DFT results

DFT (PBEsol) predicts that Sn substituting for Ge in Ti3C2Ge (P63/mmc) (25% Sn) has a density of states N(E) averaged over approximately EF ± 0.4 eV of 0.308 states/eV per atom.
DFT (PBEsol) predicts that a (110)-oriented surface of rock salt hafnium(IV) carbide (film thickness 4.9 Å) has a density of states N(E) averaged over approximately EF ± 0.2 eV of 0.477 states/eV per atom.
DFT (PBE) gives CaCdSn2O6 (R3) a static dielectric constant ε0 of 12.5.
DFT (PBE) predicts that NaLiCl2 (P4/mmm) has a largest normal-mode wavenumber at the simulation cell's Brillouin-zone center of 231.4 cm^-1.
r2SCAN meta-GGA gives the (100) surface of PbSnSTe (Pmmn) (4.4 Å film) an average distance from each atom to its closest neighbor of 2.725 Å, an extent of the slab's atomic coordinates along the surface normal of 2.037 Å and a minimum distance between any two atoms of 2.614 Å.
PET-OMAD-S (machine-learned potential) gives a neutral zirconium monovacancy (V_{Zr}) (next to 4 C and 2 N) in Zr4C3N (Pm-3m) (relative to the pure elements, supercell of 32 atoms) a formation enthalpy of 7.55 eV.
PBEsol+D3(BJ) predicts that B substituting for Si (site 4 of 4) in Sn9Si7 (Cmm2) (14.3% B) has a density of states N(E) averaged over approximately EF ± 0.4 eV of 0.154 states/eV per atom.
r2SCAN meta-GGA predicts that InF3 (indium trifluoride) (R-3c) has a volume per atom of 14.8 Å^3/atom. In the lab, it shows a volume of 15.19 Å³/atom (diffraction).
revPBE gives the (11-20) surface of CuPt-ordered Ga2PAs (R3m) (7.8 Å film) a theoretical Eg (direct) of 1.484 eV. As measured, GaP0.5As0.5 (alloy, F-43m) has a smallest direct gap of 2.04 eV (polycrystal, 1e+17 carriers per cm³, 300 K, electroreflectance).
DFT (PBEsol) predicts that the (11-20) surface of CuPt-ordered InGaSb2 (R3m) (6.7 Å film) has an IP of 4.62 eV.
SevenNet-l3i5 (machine-learned potential) gives a (100)-oriented surface of ε-AuSn2 (film thickness 6.9 Å) a surface energy per unit area of 0.32 J m⁻².
DFT (PBEsol) gives a (10-10)-oriented surface of hexagonal cadmium(II) selenide (film thickness 18.6 Å) a surface energy per unit area of 0.31 J m⁻².
MACE-MPA-0 (machine-learned potential) predicts that GdCoNi4 (Cmmm) has an E_form of -0.25 eV/atom.
DFT (PBE) gives a (11-20)-oriented surface of KTlBr2 (P-3m1) (film thickness 6.8 Å) (remark: doubtful: it includes the strain energy of another functional's geometry) a surface energy per unit area of 0.23 J m⁻².
DFT (PBEsol) predicts that HfTiN2 (C2/m) has a unit-cell edge length a of 10.22 Å, a lattice constant b of 3.089 Å, a c-axis length of 5.365 Å and an interaxial angle β in the conventional cell of 99.92 deg.
DFT (PBE) gives chalcopyrite silver gallium disulfide (I-42d) a theoretical band gap of 0.99 eV. In the lab, AgGaS2 (I-42d) shows a band gap of 2.7 eV (chalcopyrite, 298 K).